Compound & Space group & Case & Functional & Remark & Result & experiment \\
\hline
ordered Ge$_{0.5}$Si$_{2.5}$N$_4$ & Pm, no. 6 & +1% equibiaxial strain in (010) & GFN1-xTB (tight binding) & - & volume 11.7 Å³ per atom & - \\
α-cristobalite SiO$_2$ & - & under 12 GPa & revPBE+D3 & - & volume 10.3 Å³ per atom & SiO2 (P41212) at ambient pressure: volume = 14.11 Å³/atom (10 K, diffraction) \\
WNbSi$_4$ & P2$_1$/m, no. 11 & (001)-plane biaxial strain: +2.4%, cell clamped out of plane & MACE-MPA-0 (machine-learned potential) & - & energy relative to the unstrained cell 27.74 meV/atom; mean in-plane stress, positive in tension 12.15 GPa & - \\
ordered Ga$_{0.5}$Al$_{0.5}$N & R3m, no. 160 & under 3 GPa & RPBE & - & calculated band gap 3.02 eV & - \\
L10 PdNi & - & sheared by +2.4% between the [100] and [001] axes & PBE & - & mean distance to the nearest neighbour 2.609 Å; shortest distance from Pd to its first shell of neighbours 2.609 Å; longest distance from Pd to its first shell of neighbours 2.709 Å & - \\
FeBi$_2$LaO$_6$ & R3, no. 146 & - & rSCAN & - & net magnetic moment 0.50 μB per atom & - \\
CuVCl$_2$F & C2/m, no. 12 & under 1.5 GPa & HSE06 & - & calculated band gap 2.98 eV & - \\
ScInAlN3 & P21 & - & LDA & - & volume 12.8 Å³ per atom & - \\
Al$_2$NiCo & P4/mmm, no. 123 & under 4 GPa & LDA & - & lowest optical phonon at the zone centre (negative if imaginary) 197.8 cm⁻¹ & - \\
ordered VSe$_{0.5}$S$_{0.5}$ & P$\bar{6}$m2, no. 187 & - & r²SCAN & - & calculated band gap 0.00 eV & - \\
HfNb & C2/m & - & PBEsol & - & mean distance from the Nb site to its first shell of neighbours 3.005 Å & - \\
NbHfC$_2$ & R$\bar{3}$m, no. 166 & - & LDA & - & density of states within about 0.2 eV of the Fermi level 0.322 states/eV per atom; mean Fermi velocity 6.254 10⁵ m/s & - \\
TaNb3P4 & Cc & Cc order with 50% unlike pairs & PBEsol & - & formation energy -1.08 eV per atom & - \\
ordered MgSe$_{0.4}$Te$_{0.6}$ & C2/m, no. 12 & - & SCAN & - & calculated smallest direct gap 1.372 eV & - \\
In3AlP4 & Amm2 & +2% uniaxial strain along [010] & PBE & - & hole mass (harmonic mean over directions) 0.173 m_e; energy relative to the unstrained cell 2.754 meV/atom; uniaxial stress, positive in tension 1.772 GPa & - \\
BaPbZr2O6 & Pmm2 & -1.5% biaxial strain in the (100) plane & MACE-MPA-0 (machine-learned potential) & - & volume 15.0 Å³ per atom & - \\
Mo$_2$W & P$\bar{3}$m1, no. 164 & at the lattice parameters of NbMo$_2$ & r²SCAN & - & density of states within about 0.2 eV of the Fermi level 0.509 states/eV per atom & - \\
CsNaNiF6 & F-43m & - & PBEsol & - & density 3.638 g/cm³; mean distance to the nearest neighbour 2.057 Å; lattice constant a 8.434 Å; mean distance from the Na site to its 12 nearest neighbours 2.999 Å & - \\
Al$_2$Ga$_2$PN$_3$ & Pmm2, no. 25 & - & MACE-MPA-0 (machine-learned potential) & - & shear modulus (Hill average) 69.53 GPa; Young's modulus (Hill average) 177.3 GPa; highest zone-centre vibration of the computed cell 609.6 cm⁻¹; energy relative to the Fmm2 order -23.15 meV/atom & - \\
Hg5Zn3S4Se4 & Cm & - & Stillinger-Weber (force field) & - & lowest optical phonon at the zone centre (negative if imaginary) 37.99 cm⁻¹ & - \\
27R-SiC & - & +0.5% equibiaxial strain in (0001) & GFN1-xTB (tight binding) & - & mean electron effective mass 0.58 electron masses & unstrained SiC (α, P63mc): electron mass = 0.6 m_e (averaged effective mass) \\
CrI$_2$ & P2$_1$, no. 4 & +1.5% equibiaxial strain in (010) & r2SCAN+D3(BJ) & doubtful & hole mass (harmonic mean over directions) 2.109 m_e & - \\
fergusonite NbLaO$_4$ & C2/c, no. 15 & -0.5% equibiaxial strain in (010) & MACE-MPA-0 (machine-learned potential) & - & volume 14.3 Å³ per atom & unstrained NbLaO4 (C2/c): volume = 13.95 Å³/atom (diffraction) \\
Co$_6$ZrGe$_6$ & P6/mmm, no. 191 & -1.6% equibiaxial strain in (11$\bar{2}$0) & PBEsol & - & density of states within about 0.4 eV of the Fermi level 0.665 states/eV per atom & - \\
NiCu3 & R-3m & +1% biaxial strain in the (0001) plane & CHGNet 0.3.0 (machine-learned potential) & - & energy relative to the unstrained cell 1.925 meV/atom; mean in-plane stress, positive in tension 2.580 GPa & - \\
PbGe & F$\bar{4}$3m, no. 216 & under 4.5 GPa & PBEsol & - & density of states at the Fermi level 0.138 states/eV per atom & - \\
Si$_3$N$_2$P$_2$ & Pm, no. 6 & at the lattice parameters of Ge$_3$N$_2$P$_2$ & PBE & - & density of states within about 0.4 eV of the Fermi level 0.120 states/eV per atom & - \\
AlGaAsN & I212121 & - & PET-OMat-S (machine-learned potential) & - & volume 16.3 Å³ per atom & - \\
Zn$_2$MgO$_3$ & P3m1, no. 156 & - & PBE & - & volume 12.3 Å³ per atom & - \\
WMoIrAg & Pmm2 & -1.6% uniaxial strain along [100] & PET-OMat-S (machine-learned potential) & - & volume 15.5 Å³ per atom & - \\
Mo$_2$WNb$_2$ & R$\bar{3}$m, no. 166 & (0001)-plane biaxial strain: -3%, cell clamped out of plane & r²SCAN & - & density of states within about 0.2 eV of the Fermi level 0.487 states/eV per atom; mean in-plane stress, positive in tension -18.52 GPa & - \\
CoPd & P$\bar{3}$m1, no. 164 & - & MEAM (force field) & not the ground state & volume 13.0 Å³ per atom & - \\